DFT results

(11-20) Ga3P2As surface (P3m1), film 7.7 angstroms in thickness | PET-MAD-S 1.6 (machine-learned potential) | surface energy per unit area: 0.78 J m-2
Ti2IrNiSi2 (P21/m) | PBEsol | theoretical bandgap energy: 0.00 eV
WSSe (P3m1), sheet, 2 layers | PBEsol (remark: doubtful) | electron affinity: 4.71 eV
YNbO4 (P2/c), point defect Zr_Y, 1 in every 4 substituted | r²SCAN | net spin magnetization integrated over the cell: 1 μB
HfTi3C2N2 (Pmm2), point defect v_C (q = 0) (next to 6 Ti), 32-atom host supercell | LDA | DOS within ~0.4 eV of E_F: 0.310 states/eV per atom
PbSnTe2 (R-3m), (11-20) surface, 8.9 Å film | HSE06@PBE | theoretical bandgap energy: 0.92 eV
TaNbAl6 (Cmmm), point defect Hf_Nb, -0.75% biaxial strain in the (010) plane ({001} in the parent tetragonal cell), 1/4 doping | PBEsol | DOS within ~0.4 eV of E_F: 0.195 states/eV per atom
(001) rock salt SnSe surface (Fm-3m), film 6.0 angstroms in thickness | PBE | electron affinity: 3.42 eV [observed: SnSe (orthorhombic (GeS-type, Pnma)): electron affinity 4.03 eV ((100) face, photoemission plus optical absorption)]
(111) fcc Sn surface, film 8.2 angstroms in thickness | LDA (remark: doubtful: it includes the strain energy of another functional's geometry) | surface energy per unit area: 0.49 J m-2 [observed: Sn (I41/amd): mean surface energy 0.685 J/m² (in Sn vapour, wire stretching)]
BAl3P2As2 (P3m1) | HSE06@PBE | theoretical largest E_g near the Fermi energy: 1.466 eV | theoretical energy gap between occupied and unoccupied states: 1.466 eV
In5GaN6 (P3m1), neutral In vacancy (site 2 of 5), 36-atom cell, from the pure elements | PBE+D3 (remark: doubtful: it includes the strain energy of another functional's geometry) | formation energy E_f: 6.14 eV
(010) GeZrO4 surface (P21/m), film 5.6 angstroms in thickness | PBE | IP: 6.95 eV
Ba2TaSnO6 (P4/mmm), In substituting for Sn, 1 in 4 | LDA | DOS within ~0.4 eV of E_F: 0.053 states/eV per atom
Rh2Sn (Pnma), point defect In_Sn, 12.5% In substitution | PBEsol | unit-cell edge length a: 5.509 Å | b-axis lattice constant: 4.186 Å | cell parameter along the c axis: 8.047 Å | average distance from the impurity site to the 10 nearest atoms: 2.751 Å | ΔV_atom/V_atom: -0.147 %
Mg5Zn3O8 (P-1) | HSE06@PBE | theoretical largest E_g near the Fermi energy: 4.143 eV | theoretical energy gap between occupied and unoccupied states: 4.143 eV
clausthalite (PbSe), point defect Se_Pb (q = 0), 32-atom host supercell | rev-vdW-DF2 | theoretical energy gap between occupied and unoccupied states: 0.000 eV
InGaO2, sheet | PBEsol (remark: doubtful) | electron affinity: 6.78 eV
P, Ge substituting for P in a sheet, 1 in 32 | WC | net spin magnetization integrated over the cell: 1 μB | largest single-site spin moment (m_max): 0.125 μB
Al2NP (R-3m), point defect v_N (q = 0), 28-atom supercell, elemental reference states | PET-OMAD-S (machine-learned potential) | formation energy E_f: 3.30 eV
Mg2InSn (Cmmm), Pb substituting for Mg, 25% Pb | r2SCAN+SOC (remark: doubtful: the k-mesh, or the interpolation on it, may be too coarse) | DOS within ~0.4 eV of E_F: 0.395 states/eV per atom
NbSiC2 (P63mc), (11-20) surface, 6.4 Å film | PBE | average distance from each atom to its closest neighbor: 1.892 Å | film thickness measured between the outermost atomic centers: 4.948 Å | minimum interatomic distance: 1.810 Å
Li4PH (I41/a), (001) surface, 9.0 Å film | WC | IP: 3.38 eV
Al3PAs2 (I-4m2) | PBEsol | theoretical bandgap energy: 1.33 eV
wurtzite AlAs (P63mc) | PBE0@PBE | theoretical bandgap energy: 3.01 eV [observed: AlAs (F-43m): band gap 2.2 eV (298 K)]